BCd2ClN2 (space group C2/c, no. 15); r2SCAN; ρ 4.756 g/cc; nearest-neighbor distance averaged over all atoms 1.840 Å; unit cell dimension a 9.442 Å; b 7.006 Å; unit-cell edge length c 6.845 Å; lattice parameter β (conventional cell) 112.7 degrees
VRu (space group P4/nmm); PBEsol; volume per atom 13.2 Å^3/atom [observed: VRu (Pm-3m): volume = 13.50 Å³/atom (diffraction)]
Ba3HfO9Ti2 (space group P-3m1, no. 164); PBEsol; C44 111.8 GPa; highest zone-center phonon frequency of the computed cell 781.5 cm^-1; isotropic Poisson ratio (VRH) 0.238; longitudinal sound speed in the polycrystalline material 6.810 km s⁻¹; isotropic aggregate VS 3.994 km s⁻¹; Debye temperature from elastic constants 559.5 K
half-Heusler GeIrTa, ε_biax = +0.8% in the (110) plane; PBEsol on HSE06 bands with spin–orbit coupling; spherically averaged electron mobility μn (300 K) 510.7 cm²/(V s)
LaBrI2 (space group Cmcm); LDA; CBM effective mass 2.72 m_e
CdPb4STe4 (space group R-3m, no. 166), at a pressure of 4 GPa; PBEsol; lowest q = 0 optical phonon frequency ν_opt (minus sign if imaginary) 37.78 cm^-1
InPt5 (space group P-62m, no. 189); r2SCAN; room-temperature resistivity 25.7 uOhm cm
N2ScV (space group R-3m, no. 166); vdW-DF-cx; density of states N(E) averaged over approximately EF ± 0.2 eV 0.467 states/eV per atom; mean Fermi velocity ⟨vF⟩ 3.394 10⁵ m/s
AlCu3 (space group Immm, no. 71), same cell size and shape as Au3Al; PBEsol; density of states N(E) averaged over approximately EF ± 0.2 eV 0.353 states/eV per atom; mean Fermi velocity ⟨vF⟩ 8.448 10⁵ m/s
PtRh2Ru3 (space group P3m1, no. 156); LDA; density of states N(E) averaged over approximately EF ± 0.2 eV 1.076 states/eV per atom
CaYCuAg (space group F-43m); r2SCAN; room-temperature resistivity 17.5 uOhm cm
strontia (space group P6_3/mmc, no. 194), initialized in the P63/mmc phase; r2SCAN (remark: without LO-TO splitting); highest Γ-point phonon frequency 323 cm^-1 [observed: SrO (Fm-3m): highest zone-centre phonon = 227 cm⁻¹ (infrared dielectric response)]
rhombohedral beta-CCuNS, under uniaxial strain of +2% in the [11-20] direction; r2SCAN+D4; lowest q = 0 optical phonon frequency ν_opt (minus sign if imaginary) 118.7 cm^-1; average electronic part of the relative permittivity 4.632; orientationally averaged refractive index in the long-wavelength limit 2.152
AsBi3Se6 (space group R3m, no. 160), +2% (0001) biaxial strain, out-of-plane dimension fixed; rVV10 (remark: without LO-TO splitting); highest Γ-point phonon frequency 180 cm^-1
CoCuRuW (space group Pmmm, no. 47); PET-OMat-S (machine-learned potential); heat of formation 0.15 eV per atom
AlAsGaIn2Sb3 (space group P1, no. 1); HSE06; highest zone-center phonon frequency of the computed cell 329.7 cm^-1; ΔH_mix relative to In3AlSb3As (Cm) and Ga3AlSb3As (Cm) 2.252 meV/atom